We ran PBE on ScTi3N4 (Pm-3m) and found that its volume is 10.0 Å³/atom. As measured, unstrained SiC (F-43m) has a volume of 10.35 Å³/atom (diffraction). We ran EDIP (force field) on 3C-carborundum (-1.2% strain applied along the [001] axis) and found that its volume is 10.3 Å³/atom. When Mn$_2$AuIn (P4/mmm) is calculated with LDA, the volume is 15.5 Å³/atom. We ran MACE-MPA-0 (machine-learned potential) on InGa3Al2N6 (P-4m2) (+1.5% biaxial strain in the (001) plane) and found that its volume is 12.1 Å³/atom. When CoSb6Se2 (P-62m) is calculated with LDA, the volume is 23.1 Å³/atom. Experiment gives SrHCl (P4/nmm) a volume of 19.55 Å³/atom (diffraction). We ran r2SCAN+rVV10 on SrHCl (strontium hydride chloride) (P4/nmm) and found that its volume is 19.3 Å³/atom. When PbSrFeBiO$_6$ (F-43m) (at 4 gigapascals) is calculated with PBEsol, the volume is 13.0 Å³/atom. When Sn$_2$PbSeTe$_2$ (P-3m1) is calculated with PBE, the volume is 31.9 Å³/atom. We ran PBEsol on Fe$_2$OS (C2/m) and found that its volume is 11.4 Å³/atom. When Be$_5$Fe$_2$Al$_4$ (C2/m) (-3.6% biaxial strain parallel to (001)) is calculated with PBE, the volume is 10.7 Å³/atom. When Hg$_3$ZnCdSeTe$_4$ (Cm) (+2.4% biaxial strain parallel to (010)) is calculated with AM05, the volume is 33.6 Å³/atom. When MoWRu4Co2 (P-6m2) (-2% biaxial strain in the (0001) plane) is calculated with PET-OMat-S (machine-learned potential), the volume is 13.4 Å³/atom. We ran PET-OMat-S (machine-learned potential) on HfTi$_3$AlN$_3$ (P-6m2) (-1% strain applied along the [11-20] axis) and found that its volume is 12.0 Å³/atom. We ran rev-vdW-DF2 on CuSn$_3$O$_4$ (P4mm) (+2% biaxial strain parallel to (001)) and found that its volume is 17.0 Å³/atom. When CdZn3Te4 (Cm) is calculated with PET-OMat-S (machine-learned potential), the volume is 31.1 Å³/atom. We ran PBE on Co5Ag6Al (P3m1) and found that its volume is 14.9 Å³/atom.